First-principles data

Compound & Symmetry & System & measured & Functional & Remark & Result \\
\hline
gamma-TiCu & P4/nmm & (101) surface, 8.3 Å film & - & PBE & - & theoretical band gap 0.00 eV \\
B$_{2}$NAs & #6 & point defect Si$_\text{B}$ (site 6 of 6), 16.7% Si doping & - & GFN1-xTB (tight binding) & - & density of states N(E) averaged over approximately E$_{F}$ ± 0.4 eV 0.148 states/eV per atom \\
HfVO4 & Cmmm & (100) surface, 13.1 Å film & - & PBEsol & - & density of states N(E) averaged over approximately E$_{F}$ ± 0.2 eV 0.185 states/eV per atom; spin polarization near E$_{F}$ 99.97 %; maximum site-projected spin moment 1.047 Bohr magnetons \\
HfZrGe$_{2}$Si$_{2}$N$_{8}$ & #6 & - & - & PET-OMat-S+D3(BJ) (machine-learned potential) & doubtful: the cell and its end members may not have kept one structure & mixing enthalpy with respect to Pm HfGe$_{3}$Si$_{2}$N$_{8}$ and Pm HfZr$_{3}$Si$_{2}$N$_{8}$ 17.77 meV/atom \\
Si$_{2}$Ge$_{5}$C & #156 & - & - & PBE & - & density of states N(E) averaged over approximately E$_{F}$ ± 0.4 eV 0.110 states/eV per atom \\
Ti$_{2}$CO$_{2}$ & #119 & - & - & MACE-MPA-0 (machine-learned potential) & doubtful: it relaxed to a cell whose proportions differ from the given one's by over 8% & volume 12.2 Å^3/atom \\
2H-CuInO$_{2}$ (11-20) & - & thickness t = 8.3 Å & - & LDA & - & ionization potential 4.94 eV \\
GeSb$_{2}$Te$_{4}$ & #160 & nanosheet, 2L & - & rev-vdW-DF2 & doubtful & electron work function 5.30 eV \\
wurtzite ZnO & #186 & point defect v$_\text{Zn}^{×}$, cell size N$_{atoms}$ = 36 & undoped ZnO (wurtzite, P63mc): band gap = 3.2 eV & r2SCAN & doubtful: the moment doesn't fit the electron count, so bands are partly filled on this k-mesh & theoretical width of the largest electronic gap close to E$_{F}$ 1.397 eV; theoretical energy gap between occupied and unoccupied states 0.000 eV \\
BiSbSeTe$_{2}$ & - & point defect v$_\text{Se}^{×}$ in a sheet, cell size N$_{atoms}$ = 35 & - & PBE & - & ionization potential 4.61 eV \\
Al (1 1 0) & #225 & thickness t = 5.6 Å & work function = 4.28 eV (fcc, (110) face) & r2SCAN & - & electron work function 4.15 eV \\
B1 PbS (0 0 1) & - & thickness t = 11.8 Å & bulk PbS (NaCl type, Fm-3m): band gap = 0.42 eV (300 K, direct) & PBEsol & - & theoretical band gap 1.14 eV \\
In3PAsSb & Imm2 & (100) surface, 11.1 Å film & - & PBE & - & E$_{vac}$ − E$_{CBM}$ 4.22 eV \\
2H-WS2 & P63/mmc & sheet, 1 layer & WS2 (R3m): electron affinity = 3.62 eV (film, 1 layer, inverse photoemission with UPS) & rev-vdW-DF2 & - & E$_{vac}$ − E$_{CBM}$ 4.04 eV \\
WMoS2Se2 & Cm & - & WMoS2Se2 (alloy, P63/mmc): optical gap = 1.74 eV (nanostructure, UV-Vis absorbance) & HSE06@PBE & - & theoretical lowest direct bandgap 1.752 eV \\
TlGaSeTe & R3m & sheet, 2 layers & - & PBEsol+D3 & doubtful & ionization potential 4.24 eV \\
B2 NiAl & Pm-3m & (110) surface, 14.3 Å film & - & PBEsol & - & density of states N(E) averaged over approximately E$_{F}$ ± 0.2 eV 0.511 states/eV per atom \\
Sn2GeSi3N8 & Pm & - & - & PBE & - & enthalpy of formation -0.36 eV atom⁻¹ \\
BiSbSe$_{2}$S & #160 & - & - & PET-OMat-S+D3(BJ) (machine-learned potential) & - & C$_{44}$ 19.87 GPa; highest phonon frequency at q = 0 for the cell used in the calculation 244.6 cm⁻¹; mixing enthalpy with respect to R3m BiSbS$_{3}$ and R3m BiSbSe$_{3}$ 16.10 meV/atom \\
Zr$_{6}$CN$_{5}$ (1 0 0) & #12 & thickness t = 4.9 Å & - & SevenNet-0 (machine-learned potential) & - & surface formation energy 2.29 J/m^2 \\
Li$_{3}$Au & #225 & - & - & rSCAN & doubtful: it includes the strain energy of another functional's geometry & enthalpy of formation -0.39 eV atom⁻¹ \\
3C-Ag & - & point defect Fe$_\text{Ag}$, on 1 of 27 sublattice sites & - & PBE & - & lattice parameter a 4.133 Å; average distance from the dopant site to its 12 nearest neighbors 2.889 Å; relative change in mean atomic volume -0.951 % \\
AgCu$_{2}$Sn (1 0 0) & #31 & thickness t = 4.4 Å & - & PBEsol & - & mean distance to the closest neighbouring atom 2.625 Å; distance between the top and bottom atomic planes of the slab 2.647 Å; shortest interatomic contact 2.544 Å \\
Sn$_{2}$SeS$_{3}$ & - & point defect Sn$_\text{Se}^{×}$ in a sheet, cell size N$_{atoms}$ = 36 & - & HSE06@PBE & doubtful & ionization potential 5.94 eV \\
Fe$_{2}$SbAsS$_{2}$ & #4 & - & - & PET-OMat-S (machine-learned potential) & - & shear modulus (VRH average) 95.54 GPa; E$_{Hill}$ 237.2 GPa; highest phonon frequency at q = 0 for the cell used in the calculation 453.8 cm⁻¹; mixing enthalpy with respect to P21/c FeSbS and P21/c FeAsS 23.10 meV/atom; VRH Poisson's ratio 0.241; longitudinal sound velocity v$_{l}$ (polycrystalline) 6.509 km/s \\
PbRu$_{3}$O$_{8}$ & #12 & point defect Bi$_\text{Ru}$ (site 2 of 2), on 1 of 6 sublattice sites & - & PBEsol & doubtful & substitutional energy 1.74 eV \\
CsNC (0 1 0) & #38 & thickness t = 11.5 Å & - & HSE06 & - & ionization potential 6.78 eV \\
ScGaAl$_{2}$N$_{4}$ & #6 & point defect v$_\text{N}^{×}$ (next to 1 Al, 2 Ga and 1 Sc), vs. pure elements, 32 atoms/cell & - & r2SCAN & - & formation enthalpy 3.74 eV \\
Sn$_{2}$GeSi & #8 & - & - & PBEsol & - & volume 21.9 Å^3/atom \\
B1 MnO (0 0 1) & - & thickness t = 4.3 Å & - & optB88-vdW & not the ground state & density of states N(E) averaged over approximately E$_{F}$ ± 0.2 eV 0.268 states/eV per atom; spin polarization near E$_{F}$ 7.51 %; maximum site-projected spin moment 4.580 Bohr magnetons \\
PbHgS$_{2}$ (11-20) & #160 & thickness t = 8.2 Å & - & LDA & - & E$_{vac}$ − E$_{CBM}$ 4.18 eV \\
SnGeO$_{4}$ (0 1 0) & #14 & thickness t = 7.4 Å & - & PBE & doubtful: it includes the strain energy of another functional's geometry & surface formation energy 1.24 J/m^2 \\